rhombohedral Si<sub>5</sub>C<sub>3</sub>Ge<sub>2</sub> (R3m)
functional: DFT-LDA
remark: doubtful: it includes the strain energy of another functional's geometry
formation energy: 0.3 eV/atom

orthorhombic Cr<sub>2</sub>OSBr<sub>2</sub> (Pmm2)
functional: rev-vdW-DF2
lattice parameter along the a axis: 3.381 Å
length of lattice vector b: 4.428 Å
unit cell dimension c: 8.079 Å
crystallographic density D<sub>x</sub>: 4.282 g/cc
avg. NN distance r<sub>NN</sub>: 2.283 Å

La2PbZrO6 (R32)
functional: LAK
computed smallest valence-to-conduction band gap at the same k-point: 2.111 eV

rhombohedral Eu<sub>2</sub>Ru<sub>6</sub>Co<sub>9</sub>Ga<sub>2</sub> (R-3m)
functional: PBE+U
V/N: 14 A^3/atom

rhombohedral BiAlO<sub>3</sub> (R3m), (0001) biaxial strain, ε = -1.2%
functional: HSE06@PBE
computed electronic band gap: 4.0 eV

rhombohedral Ba<sub>3</sub>CdCrO<sub>6</sub> (R-3c)
functional: r2SCAN meta-GGA
highest spin magnetic moment among all atomic sites: 2.160 μB

monoclinic InAlN<sub>2</sub> (Cm), uniaxially strained by -1.5% along [100]
functional: r²SCAN+D4
computed smallest valence-to-conduction band gap at the same k-point: 1.754 eV
experimental value: Al0.5In0.5N (alloy, wurtzite, P63mc): optical gap = 2.56 eV (film, sputtered on sapphire, degenerate n-type 10^20-10^21 cm-3, Burstein-Moss shifted)

tetragonal MgLa<sub>2</sub>TiO<sub>6</sub> (P4/mmm)
functional: r2SCAN meta-GGA
formation energy: -3.5 eV/atom

cubic TlPbI<sub>3</sub> (Pm-3m), under 4 GPa pressure
functional: DFT (PBE)
V/N: 43 A^3/atom
experimental value: TlPbI3 (Cmcm) at ambient pressure: volume = 40.81 Å³/atom (diffraction)

rhombohedral MgGa<sub>2</sub>Sb<sub>2</sub> (R-3m)
functional: r2SCAN meta-GGA
DOS within ~0.2 eV of E<sub>F</sub>: 0.122 states/eV per atom

VSnSe<sub>4</sub>, 2D sheet
functional: DFT (PBEsol)
WF: 5.4 eV

trigonal NiCo<sub>2</sub>Ge<sub>2</sub> (P3m1)
functional: LAK
remark: doubtful: it includes the strain energy of another functional's geometry
formation energy: 0.2 eV/atom